## (101̄0) PdNi surface (R3̄m, rhombohedral), thickness t = 6.1 Å
DFT (LDA) results
mean density of states in a window of roughly ±0.2 eV centred on EF: 1.697 states/eV per atom
electron spin polarization in an energy window around EF: -74.76 %
largest local magnetic moment (spin contribution): 0.869 Bohr magnetons

## ScVSe₂Te₂ (P6̄m2, hexagonal)
PBE+D3(BJ) results
mean density of states in a window of roughly ±0.4 eV centred on EF: 0.573 states/eV per atom
electron spin polarization in an energy window around EF: -13.32 %
largest local magnetic moment (spin contribution): 0.880 Bohr magnetons

## CoNiSi₄ (C2/m, monoclinic)
MACE-MPA-0 (machine-learned potential) results
E_form: -0.45 eV per atom

## Sc₄Ir₇Si₆ (Im3̄m, cubic), neutral V_Si, supercell size: 34 atoms
DFT-r2SCAN results
mean density of states in a window of roughly ±0.4 eV centred on EF: 0.476 states/eV per atom

## (010) Ga-I surface, thickness t = 7.6 Å
DFT-PBE results
WF: 4.37 eV
lab value: Ga (Cmce): work function = 4.35 eV (polycrystal, 273 K, photoemission)

## Zr₆FeTe₂ (P31m, trigonal), Br_Te, 1/6 substitution
DFT-PBEsol results
substitution energy E_sub: 1.22 eV

## ordered Sn₀.₅Si₀.₂₅Ge₀.₂₅O₂ (Immm, orthorhombic)
mBJ results
theoretical band-gap energy: 2.80 eV

## (100) ordered Sn₀.₅Ge₀.₅O₂ surface (Cmmm, orthorhombic), thickness t = 9.8 Å
DFT-PBE results
IP: 7.72 eV

## Cd2HgS3 (Cmc21)
rev-vdW-DF2 results
volume: 26.3 A^3/atom

## Hg₂ZnTe₃ (C2, monoclinic), Ag_Hg, 1/8 substitution
DFT-PBEsol results
lattice parameter along the a axis: 7.377 angstrom
unit-cell parameter b: 4.548 angstrom
lattice parameter c: 9.992 angstrom
avg. dopant–NN distance (2 neighbors): 2.701 angstrom
relative change in mean atomic volume: -1.778 %

## rhombohedral Bi2Se3 (R-3m), sheet, 2 layers
HSE06@PBE results
theoretical band-gap energy: 0.84 eV
lab value: Bi2Se3 (tetradymite-type, 2 quintuple layers, R-3m): optical gap = 0.8 eV (few layers, film, 2 layers, optical absorption)

## Ca₃Ag₃As₂P (P6̄2m, hexagonal)
SevenNet-0 (machine-learned potential) results
elastic Debye temperature θD: 242.9 K

## CdSnO3 (R32)
HSE06@PBE results
theoretical band-gap energy: 2.04 eV
lab value: CdSnO3 (Pnma): optical gap = 3.0 eV (at an unstated temperature)

## Ca₂CuO₂Cl₂ (I4/mmm, tetragonal)
DFT-PBEsol results
lattice parameter along the a axis: 3.827 angstrom
lattice parameter c: 14.87 angstrom
theoretical density: 3.760 g/cm^3
avg. NN distance rNN: 2.304 angstrom
min. internuclear distance: 1.913 angstrom
lab value: a = 3.868, c = 15.032 Å (single crystal, 293 K, single-crystal X-ray diffraction)

## CdI2, sheet
revTPSS results
IP: 6.54 eV

## TaHfSe₄ (P2/m, monoclinic)
PBE+D3(BJ) results
volume: 22.4 A^3/atom

## ordered Mo₀.₇₅W₀.₂₅S₂ (Imm2, orthorhombic), neutral V_S (site 2 of 4), supercell size: 24 atoms
HSE06@PBE results
theoretical largest energy gap near the Fermi level: 0.713 eV
theoretical energy of the lowest unoccupied state relative to the highest occupied state: 0.713 eV

## ordered InTe₀.₅Se₀.₅, free-standing 2D crystal
DFT-PBEsol results
remark: doubtful
IP: 5.33 eV

## hcp Al (P63/mmc), (11-20) surface, 5.7 Å film
DFT-PBEsol results
WF: 4.11 eV
lab value: Al (phase not stated): work function = 4.28 eV (polycrystal or average over low-index faces)

## HfSnS2Se2, neutral Sn-on-S antisite in a sheet, 36-atom cell
DFT-PBE results
remark: doubtful
WF: 5.47 eV

## BaSrH₃NO₆ (P6̄, hexagonal)
DFT-PBEsol results
theoretical density: 3.923 g/cm^3
avg. NN distance rNN: 1.358 angstrom
lattice parameter along the a axis: 6.747 angstrom
lattice parameter c: 3.629 angstrom
avg. distance from Sr to its 15 NNs: 2.760 angstrom
avg. distance from Ba to its 15 NNs: 2.907 angstrom

## NbMoS2Se2 (P-6m2), P substituting for S, 1 in 8
DFT (LDA) results
remark: doubtful: it includes the strain energy of another functional's geometry
substitution energy E_sub: 2.27 eV

## Ba3SrS4 (Pm-3m)
DFT-HSE06 results
theoretical largest energy gap near the Fermi level: 3.142 eV
theoretical energy of the lowest unoccupied state relative to the highest occupied state: 3.142 eV

## ordered MgGe₀.₅Si₀.₅N₂ (P2₁, monoclinic)
DFT-r2SCAN results
avg. distance from Ge to its 4 NNs: 1.858 angstrom

## (110) TaRuNiAl surface (P4mm, tetragonal), thickness t = 6.4 Å
DFT-PBE results
surface energy γ: 1.87 J/m2

## Ti₂CN (P3̄m1, trigonal)
DFT (LDA) results
mean density of states in a window of roughly ±0.2 eV centred on EF: 0.437 states/eV per atom
mean Fermi speed: 3.662 10⁵ m/s

## Ba₂Si (Fm3̄m, cubic)
DFT-r2SCAN results
lattice parameter along the a axis: 8.023 angstrom
theoretical density: 3.894 g/cm^3
avg. NN distance rNN: 3.474 angstrom
min. internuclear distance: 3.474 angstrom

## (100) InAl₂As₃ surface (I4̄m2, tetragonal), thickness t = 6.2 Å
SCAN results
electron affinity: 4.93 eV

## MoC, (10-10) film, about 10 Å thick
DFT-PBE results
mean density of states in a window of roughly ±0.2 eV centred on EF: 0.412 states/eV per atom

## SnGe2SeTe2 (P3m1), (11-20) surface, 4.2 Å film
DFT-PBE results
avg. NN distance rNN: 2.731 angstrom
film thickness (nucleus to nucleus): 2.161 angstrom
min. internuclear distance: 2.600 angstrom

## (001) YB₁₂ surface (Fm3̄m, cubic), thickness t = 3.7 Å
DFT-r2SCAN results
remark: doubtful: it includes the strain energy of another functional's geometry
surface energy γ: 3.70 J/m2

## HfZrVN₃ (P3m1, trigonal), Ti_Zr, 1/4 substitution
PET-OMat-S (machine-learned potential) results
substitution energy E_sub: 0.15 eV